crystal & space group & system & functional & remark & result & experimental value \\
\hline
calcite (CaCO$_3$) & - & - & MS2 & - & conduction-band effective mass 1.81 m_0 & - \\
antifluorite K$_2$Te & - & -1% biaxial strain in the (001) plane & DFT-LDA & doubtful & reciprocal of the direction-averaged inverse hole effective mass 5.797 m_0 & - \\
α-Ta$_2$C & P$\bar{3}$m1, trigonal & - & rev-vdW-DF2 & without LO-TO splitting & highest optical phonon frequency at Γ 652 1/cm & - \\
Mg$_4$PbGe & P4/mmm, tetragonal & - & HSE06 hybrid DFT & - & calculated energy band gap 0.00 eV & - \\
BaCu$_2$S$_2$ & I4/mmm, tetragonal & -1.5% biaxial strain in the (001) plane & r2SCAN+D4 & - & calculated energy band gap 0.61 eV & unstrained BaCu2S2 (phase not stated): band gap 2.3 eV \\
VFe2Al & Fm-3m & - & DFT (PBEsol) & - & Hill-averaged shear modulus G$_H$ 147.3 GPa; E$_{Hill}$ 366.8 GPa; c$_{11}$ 445.7 GPa; c$_{12}$ 136.5 GPa; c$_{44}$ 142.7 GPa; Poisson's ratio from the Hill-averaged bulk and shear moduli 0.245 & - \\
NbCo$_2$Al & P4/mmm, tetragonal & - & SevenNet-0 (machine-learned potential) & - & V/N 13.1 A^3/atom & - \\
LaBr$_3$ & P6$_3$/m, hexagonal & on the lattice of LaCl3 & DFT (PBEsol) & - & ⟨d$_{NN}$⟩ 2.982 Å; average distance from the Br site to its 3 nearest neighbors 2.983 Å & - \\
WRuN & P4/nmm, tetragonal & - & DFT (PBEsol) & - & formation energy from the elements -0.14 eV atom⁻¹ & - \\
rock-salt MgO & - & - & HSE06 hybrid DFT & - & calculated energy band gap 6.45 eV & band gap 8.0 eV (NaCl type) \\
wurtzite InN & - & at 10 GPa & GFN1-xTB (tight binding) & - & V/N 15.7 A^3/atom & InN (P63mc) at ambient pressure: volume 15.39 Å³/atom (diffraction) \\
CaC$_2$ & I4/mmm, tetragonal & +0.8% biaxial strain in the (100) plane & optB88-vdW & - & strain energy E$_s$ 1.065 meV/atom; mean in-plane normal stress in the tension-positive convention 1.385 GPa & - \\
Pt$_2$Al$_3$ & P$\bar{3}$m1, trigonal & -3% biaxial strain in the (0001) plane & MACE-MPA-0 (machine-learned potential) & - & strain energy E$_s$ 22.96 meV/atom; mean in-plane normal stress in the tension-positive convention -7.629 GPa & - \\
δ′-NbN & P6$_3$/mmc, hexagonal & - & DFT (PBEsol) & - & ρ(300 K) 14.7 μΩ cm & NbN (fcc, Fm-3m): resistivity 78 μΩ cm \\
HfZr$_2$CN$_2$ & P3m1, trigonal & - & PET-MAD-S 1.6 (machine-learned potential) & - & c$_{44}$ 170.8 GPa; Poisson's ratio from the Hill-averaged bulk and shear moduli 0.215; speed of sound (longitudinal, polycrystalline) 6.700 km/s; polycrystalline shear wave velocity 4.037 km/s; Debye temperature (elastic) 575.8 K & - \\
Ta$_2$VMoC$_2$ & P3m1, trigonal & - & revPBE & - & formation energy from the elements -0.48 eV atom⁻¹ & - \\
GeC$_7$ & P$\bar{4}$3m, cubic & - & HSE06 hybrid DFT & - & calculated energy band gap 3.49 eV & - \\
SrGaSnH & P3m1 & +4.5% uniaxial strain along [0001] & PBE+D3 & - & strain energy E$_s$ 6.407 meV/atom; uniaxial stress (tension positive) 2.032 GPa & - \\
rock-salt MgS & Fm$\bar{3}$m, cubic & - & DFT-LDA & - & Hill-averaged shear modulus G$_H$ 58.37 GPa; E$_{Hill}$ 141.9 GPa; c$_{11}$ 164.1 GPa; c$_{12}$ 42.83 GPa; c$_{44}$ 56.91 GPa & - \\
collapsed tetragonal CaFe$_2$As$_2$ & I4/mmm, tetragonal & - & DFT (PBEsol) & - & formation energy from the elements -0.60 eV atom⁻¹ & - \\
SiC & P3m1, trigonal & at 7.5 GPa & PET-MAD-S 1.6 (machine-learned potential) & - & mean κ$_{lat}$ (T = 300 K) 505.0 W m-1 K-1; phonon thermal conductivity perpendicular to the c-axis at 300 K 534.8 W m-1 K-1; c-axis κ$_{lat}$ at 300 K 445.5 W m-1 K-1; isotropic average of the lattice thermal conductivity tensor at 300 K in the absence of isotopic disorder 564.8 W m-1 K-1 & SiC (4H, P63mc) at ambient pressure: thermal conductivity 345 W/(m K) (single crystal, along c, 300 K, semi-insulating); SiC (6H, P63mc) at ambient pressure: thermal conductivity 5 W/(cm K), thermal conductivity 490 W/(m K) (single crystal, in the basal plane, 300 K, high purity) \\
hexagonal diamond Si & - & - & SCAN & - & calculated minimum direct band gap 1.439 eV & Si (phase not stated): smallest direct gap 3.4 eV (4.2 K, at Γ point) \\
CaAg3 & Pm-3m & - & r2SCAN meta-GGA & doubtful: it includes the strain energy of another functional's geometry & formation energy from the elements -0.10 eV atom⁻¹ & - \\
zinc-blende ZnS & F$\bar{4}$3m, cubic & +0.8% biaxial strain in the (001) plane & DFT (PBEsol) & - & mass density 4.199 g/cm³; ⟨d$_{NN}$⟩ 2.322 Å; minimum first-shell coordination distance d$_{min}$ of Zn 2.322 Å; longest Zn bond length in the first coordination shell 2.322 Å & unstrained ZnS (sphalerite, F-43m): density 4 g/cm³ (298 K) \\